- iron monoaluminide in #74: PBEsol mean atomic volume 12 Å3/atom; vs measured: FeAl (Pm-3m): volume = 12.32 Å³/atom (diffraction)
- AgHg2Ga in #160: r2SCAN mean atomic volume 21 Å3/atom
- YB in #166: HSE03 calculated bandgap 0.0 eV
- cubic perovskite BaFeO3, pressurized to 6 GPa: r2SCAN density of states within about 0.2 eV of the Fermi energy 0.141 states/eV per atom, spin polarisation near the Fermi level 44.68 %, largest local magnetic moment (spin contribution) 3.349 μ_B
- Ba2RuInO6 in #225: PBEsol+U (remark: not the ground state) total magnetic moment per atom 0.3 μ_B/atom
- Nb3W in #223, shear strain of +3.38% between the [001] and [110] directions: HSE06 frequency of the lowest Γ-point optical mode (negative values denote imaginary frequencies) 84.41 cm-1
- NaICl6 in #148: PET-MAD-S 1.6+D3(BJ) (machine-learned potential) incompressibility 16 GPa
- NbPd2Al in P4/mmm: HISS frequency of the lowest Γ-point optical mode (negative values denote imaginary frequencies) 117.5 cm-1
- D03 Ta3W: PBEsol density of states within about 0.2 eV of the Fermi energy 1.014 states/eV per atom, mean Fermi velocity ⟨vF⟩ 6.408 10⁵ m/s, orientationally averaged unscreened plasma frequency 8.559 eV, orientation-averaged ρλ product 4.895 10⁻¹⁶ Ω m²
- ordered In0.8Al0.2Sb in #160: MACE-MPA-0 (machine-learned potential) frequency of the lowest Γ-point optical mode (negative values denote imaginary frequencies) 25.31 cm-1
- Sc2TiNbGe2 in #115: WC calculated bandgap 0.0 eV
- Cs3SbTe3 in #160: HSE06 calculated bandgap 2.0 eV
- LaAg3Ga in I4mm: PBEsol calculated bandgap 0.0 eV
- HfTaSi2C4 in #156: PBEsol (remark: without LO-TO splitting) highest optical phonon frequency at Γ 807 cm-1
- CdBe3STe3 in #160: MS0 heat of formation -0.5 eV/atom
- Ni5Cu in P4/mmm: r2SCAN D_calc 9.277 g/cm^3, ⟨dNN⟩ 2.449 Å, unit-cell parameter a 2.467 Å, unit-cell parameter c 10.50 Å, Cu-site bond length averaged over the 12 nearest neighbours 2.496 Å
- ScSnSbTe4 in #160, uniaxially strained by +2% along [0001], zero transverse strain: r²SCAN+rVV10 frequency of the lowest Γ-point optical mode (negative values denote imaginary frequencies) 31.85 cm-1
- BaZn2O3 in Immm: HLE17 harmonic mean of the directional hole effective masses 1.114 m0
- Cs2ZnSi in Cmcm: PBEsol heat of formation 0.0 eV/atom
- CrMo in #227: OFR2 mean atomic volume 13 Å3/atom
- TaVRu2 in #123, with the lattice vectors of ZrVRu2: MACE-MPA-0 (machine-learned potential) (remark: without LO-TO splitting) highest optical phonon frequency at Γ 177 cm-1
- K4H3F in #139: PBEsol harmonic mean of the directional hole effective masses 1.153 m0, Hill-averaged shear modulus GH 12.60 GPa, Hill Young's modulus EH 30.63 GPa, elastic stiffness coefficient c11 38.53 GPa, elastic stiffness coefficient c12 7.78 GPa
- Ca8AgPd3 in #89: PET-MAD-S 1.6 (machine-learned potential) mean atomic volume 28 Å3/atom
- Ca2Au3Ga in Pmm2: PET-OMat-S (machine-learned potential) (remark: without LO-TO splitting) highest optical phonon frequency at Γ 192 cm-1